Calculations on Mg3ZnPt6Si2 (R3m) with DFT (PBEsol) yield a volume of 15.7 Å³/atom.

Calculations on MgHgZn6S4Se4 (Fmm2) with PET-OMat-S (machine-learned potential) yield a volume of 23.0 Å³/atom.

With DFT (PBEsol), we obtain for V3B4 (C2/m) a volume of 8.3 Å³/atom. As measured, V3B4 (Immm) has a volume of 8.62 Å³/atom (295 K, diffraction).

Calculations on millerite (NiS) with PET-OMat-S (machine-learned potential) yield a volume of 13.8 Å³/atom. Measurements on it find a volume of 14.02 Å³/atom (diffraction).

Calculations on FeSeO4 (Pmn21) with r2SCAN meta-GGA (remark: not the ground state) yield a volume of 12.0 Å³/atom.

With EAM (force field), we obtain for Fe2Pd6Ag (C2/m) a volume of 14.3 Å³/atom.

Calculations on Ba2SrTi2O7 (Cmmm) with r2SCAN meta-GGA yield a volume of 13.8 Å³/atom.

Calculations on MgCdTe2 (P4/mmm) with SCAN yield a volume of 27.1 Å³/atom.